Calculated properties

crystal	space group	system	experiment	method	bulk modulus K [GPa]
NbC	No. 225	on the lattice of HfC	unstrained NbC (Fm-3m): bulk modulus = 300 GPa (room-temperature experiment of Brown et al. 1966)	MACE-MPA-0 (machine-learned potential)	194
Bi₂AlSr	No. 123	-	-	DFT (PBEsol)	45
wurtzite-derived Mg₂SbN₃	No. 36	-	-	r2SCAN meta-GGA	127
Cd₄BeTe₅	No. 82	-	-	PET-MAD-S 1.6 (machine-learned potential)	41
ZnTa₃N	No. 63	-	-	SevenNet-l3i5 (machine-learned potential)	191
AuNaSe	No. 63	-	-	PET-MAD-S 1.6 (machine-learned potential)	20
NaKFrSb	No. 164	on the lattice of FrRbNaSb	-	r2SCAN meta-GGA	8
Ca₃Sr₃Ge₁₀	No. 5	-	-	PET-OMat-S (machine-learned potential)	40